First-principles data

1. Ti2PbSr3O9 in #164: DFT-LDA directionally averaged hole effective mass (harmonic mean) 1.108 m_e
2. AlCu2ScO4 in #164, with the lattice vectors of ScCu2GaO4: GW (G0W0 from PBE) theoretical bandgap energy 3.0 eV
3. Al4As3Sb in Pmm2, -1.6% biaxial strain in the (100) plane: DFT (PBE) (remark: without LO-TO splitting) highest optical phonon frequency at Γ 369 1/cm
4. TiCoNiAl in P4mm: DFT (PBE) average volume per atom 13 Å3/atom
5. V2WNbO8 in #35, ferromagnetic: DFT (r2SCAN) mean density of states in a window of roughly ±0.4 eV centred on EF 0.272 states/eV per atom, spin polarization near the Fermi level 29.35 %, maximum spin magnetic moment on a single atom 1.682 μ_B
6. Fe2YSi2 in I4/mmm: rev-vdW-DF2 average volume per atom 15 Å3/atom
7. GaIn2BiO6 in #146: DFT (r2SCAN) bulk modulus 169 GPa
8. CrSb2 in #43, +1.5% isotropic strain within the (010) plane: PET-OMat-S (machine-learned potential) average volume per atom 24 Å3/atom [experiment: unstrained CrSb2 (Pnnm): volume = 22.59 Å³/atom (diffraction)]
9. rock-salt BaS: DFT (PBE) static relative permittivity 15 [experiment: static permittivity = 11.3]
10. SrTaZn4Sb4 in P2/m: MACE-MPA-0 (machine-learned potential) average volume per atom 23 Å3/atom
11. WMo3S3Se5 in P3m1, +2.4% biaxial strain in the (0001) plane: PBE+D3(BJ) out-of-plane strain normal to (0001) -0.875 %
12. In2Ga3AlP6 in P3m1, on the lattice of In2Ga3AlAs6: DFT (PBEsol) G_Hill 38.41 GPa, modulus of elasticity (Hill average) 89.38 GPa, elastic constant C11 98.64 GPa, elastic constant C12 19.04 GPa, elastic constant C13 13.15 GPa
13. Ni2GeSi in Pmc21, +1.2% biaxial strain in the (001) plane: DFT-LDA mean density of states in a window of roughly ±0.2 eV centred on EF 0.295 states/eV per atom
14. CoMnLa2Si2 in #115: DFT (PBE) average volume per atom 20 Å3/atom
15. gamma-Si3N4 in Fd-3m: PET-MAD-S 1.6 (machine-learned potential) total energy with respect to the I-43d structure 67.90 meV atom⁻¹
16. WSeTe in #164: DFT (PBE) (remark: doubtful: it includes the strain energy of another functional's geometry) E_f -0.3 eV/atom